DFT results

In experiments on Fe2B (I4/mcm), the ordered moment is 1.9 μB (tetragonal CuAl2-type, for Fe). Within rVV10, tetragonal Fe2B (I4/mcm) is found to have a spin moment of Fe of 1.80 μB.